Relaxed structures from a DFT study of SnO2 (P42/mnm) with I on 3.12% of the O sites (1.7×10²¹ cm⁻³); periodic array of neutral dopants, at the undoped r2SCAN lattice

They can include metastable forms, forms that only their symmetry keeps from distorting, and reference structures, such as a clean host or a free molecule. Many lattices were held, and may come from another functional.

A doped cell (1 I, 31 O and 16 Sn atoms), relaxed in r2SCAN on the undoped crystal's lattice:
48
Lattice="4.7593 4.7593 6.4018 -4.7593 4.7593 -6.4018 -4.7593 -4.7593 6.4018" pbc="T T T"
O -4.009 3.67 -4.833
Sn -4.701 4.785 -3.257
O -3.219 6.179 -3.279
Sn -2.402 2.426 -1.621
O -3.916 3.797 -1.613
Sn -2.489 7.006 -1.619
I -7.731 0.908 0
O -3.15 1.361 0
O -1.485 3.35 0
Sn -0.001 4.764 0
O -3.303 6.084 0
O -3.891 -1.01 1.621
O -0.936 0.991 1.619
O -5.454 1.12 1.63
Sn -2.402 2.426 1.621
O -3.916 3.797 1.613
O 0.923 3.825 1.612
O -0.918 5.696 1.597
Sn -2.489 7.006 1.619
O -1.48 -1.329 3.001
O -6.286 -1.356 3.175
Sn -4.747 0.019 3.199
O -3.238 1.41 3.211
O -1.526 3.404 3.227
Sn 0.013 4.778 3.202
O 1.521 6.17 3.191
Sn -4.701 4.785 3.257
O -3.219 6.179 3.279
Sn -2.167 -2.104 4.648
O -0.884 0.947 4.746
O -3.836 -0.934 4.79
O -5.677 0.937 4.805
Sn -2.391 2.367 4.804
O -4.009 3.67 4.833
O 0.868 3.749 4.781
O -0.694 5.879 4.772
O -1.49 -1.297 6.402
Sn -0.029 0.045 6.402
O -3.242 1.38 6.402
O -1.381 3.248 6.402
O 3.023 3.166 6.402
Sn 4.248 4.599 6.402
Sn 0.084 4.753 6.402
Sn -2.391 2.367 7.999
O -0.884 0.947 8.058
Sn -2.167 -2.104 8.155
O -1.48 -1.329 9.803
O -0.936 0.991 11.185

A doped cell (Sn16O31I), relaxed in r2SCAN on the undoped crystal's lattice:
{"group": "Fmm2", "cell": {"a": 12.804, "b": 13.461, "c": 13.461}, "sites": [["I", "4a", 0, 0, 0.8542], ["O", "4a", 0, 0, 0.1785], ["O", "4a", 0, 0, 0.3552], ["O", "4a", 0, 0, 0.6449], ["O", "8b", 0.25, 0.25, 0.0955], ["O", "8b", 0.25, 0.25, 0.4011], ["O", "8c", 0, 0.2491, 0.5958], ["O", "8c", 0, 0.2492, 0.9011], ["O", "8d", 0.23, 0, 0.1461], ["O", "8d", 0.2428, 0, 0.8436], ["O", "16e", 0.1227, 0.0987, 0.0091], ["O", "16e", 0.1248, 0.1524, 0.2541], ["O", "16e", 0.1277, 0.1525, 0.738], ["O", "16e", 0.1284, 0.0956, 0.5012], ["Sn", "4a", 0, 0, 0.0398], ["Sn", "4a", 0, 0, 0.4992], ["Sn", "8b", 0.25, 0.25, 0.2478], ["Sn", "8c", 0, 0.2497, 0.748], ["Sn", "8d", 0.1263, 0, 0.265], ["Sn", "8d", 0.1399, 0, 0.7184], ["Sn", "8d", 0.2442, 0, 0.9941], ["Sn", "16e", 0.1254, 0.2489, 0.4994]]}
